At the r2SCAN+SOC level, WRu3Al2 (P4/mmm) (+2% biaxial strain in the (100) plane) shows a DOS within ~0.2 eV of EF of 0.485 states/eV per atom and an average in-plane normal stress (+ tensile, − compressive) of 7.547 GPa.

According to DFT (PBEsol), hexagonal Na3P (P63/mmc) has a V/N of 23.1 Å^3/atom. As measured, Na3P (P63/mmc) has a volume of 23.32 Å³/atom (165 K, diffraction).

At the PET-MAD-S 1.6+D3(BJ) (machine-learned potential) level, LiNbIrIn (F-43m) shows a B0 of 170 GPa.

According to DFT (LDA), TiZr5C3 (R3) (on the lattice of TiTa5C3) has a DOS within ~0.2 eV of EF of 0.738 states/eV per atom.

According to MS2, ordered Nb0.5Ta0.5C (P4mm) has a DOS within ~0.4 eV of EF of 0.310 states/eV per atom.

According to hybrid DFT (HSE06), Ga4NP2Bi (R3m) has a computed electronic band gap of 0.00 eV.

At the DFT (r2SCAN) level, Rb2NaInF6 (Fm-3m) (remark: without LO-TO splitting) shows a highest-frequency Γ mode without LO–TO splitting of 514 1/cm.

At the DFT (PBEsol) level, Ba3P2O2Se6 (P-3m1) (-1.5% biaxial strain in the (0001) plane) shows a V/N of 26.1 Å^3/atom.

According to DD-r2SCANH, BeZn4Se2Te3 (Cm) (at 2 GPa) has a computed electronic band gap of 2.61 eV.

According to PET-OMat-S (machine-learned potential), Hf3Pb (Pm-3m) (remark: without LO-TO splitting) has a highest-frequency Γ mode without LO–TO splitting of 129 1/cm.

At the r2SCAN+rVV10 level, TiAuZn (P4mm) shows a DOS within ~0.2 eV of EF of 0.528 states/eV per atom, a degree of spin polarisation around EF of 17.97 % and a highest spin moment of any atom of 0.807 Bohr magnetons.

At the DFT (LDA) level, Y3InN (Pm-3m) (remark: without LO-TO splitting) shows a highest-frequency Γ mode without LO–TO splitting of 432 1/cm.